DFT-PBEsol predicts that ordered Hf$_{0.5}$Zr$_{0.5}$O$_2$ (#14) has a formation enthalpy of -3.6 eV atom⁻¹.

MACE-MPA-0+D3(BJ) (machine-learned potential) gives TaNbSe$_5$ (#1) a formation enthalpy of -0.4 eV atom⁻¹.

DFT-PBEsol gives InSn2NbO6 (P4/mmm) a formation enthalpy of -1.7 eV atom⁻¹.

SevenNet-0 (machine-learned potential) predicts that TaC (P63/mmc) (started as wurtzite) has a formation enthalpy of -0.4 eV atom⁻¹. Measurements on TaC (rock-salt, Fm-3m) find a formation enthalpy of -144.8 kJ/mol, or -0.7504 eV/atom (298 K).

MACE-MPA-0 (machine-learned potential) predicts that Ti6AlSiC4 (P-6m2) has a formation enthalpy of -0.8 eV atom⁻¹.

DFT (r2SCAN) predicts that CdIn2Se2Te2 (Ama2) (remark: doubtful: it includes the strain energy of another functional's geometry) has a formation enthalpy of -0.6 eV atom⁻¹.

DFT (r2SCAN) gives Ba$_2$OI$_2$ (#65) (remark: doubtful: it includes the strain energy of another functional's geometry) a formation enthalpy of -2.3 eV atom⁻¹.

vdW-DF-cx gives NiFe$_7$B$_4$ (#35) (remark: doubtful: it includes the strain energy of another functional's geometry) a formation enthalpy of -0.4 eV atom⁻¹.

MACE-MPA-0 (machine-learned potential) predicts that BaNa$_2$S$_2$ (#164) has a formation enthalpy of -1.5 eV atom⁻¹.

DFT (r2SCAN) gives Ga$_3$PSb$_2$ (#156) a formation enthalpy of -0.3 eV atom⁻¹.

DFT-PBE predicts that TaWSe4 (P-6m2) (remark: doubtful: it includes the strain energy of another functional's geometry) has a formation enthalpy of -0.7 eV atom⁻¹.

DFT (r2SCAN) gives Mg2Br3I (P3m1) (remark: doubtful: it includes the strain energy of another functional's geometry) a formation enthalpy of -1.7 eV atom⁻¹.

DFT-PBEsol gives In$_5$GaP$_6$ (#115) a formation enthalpy of -0.2 eV atom⁻¹.

DFT (LDA) gives cubic NaMgF$_3$ (remark: doubtful: it includes the strain energy of another functional's geometry) a formation enthalpy of -3.4 eV atom⁻¹. When NaMgF3 (Pnma) is measured, the formation enthalpy is -1702 kJ/mol (powder, 298 K, precipitation calorimetry).

DFT (LDA) predicts that Rb$_4$SeS$_4$ (#215) (remark: doubtful: it includes the strain energy of another functional's geometry) has a formation enthalpy of -0.8 eV atom⁻¹.

DFT-PBEsol predicts that Zr5C2P3 (R-3m) has a formation enthalpy of -1.2 eV atom⁻¹.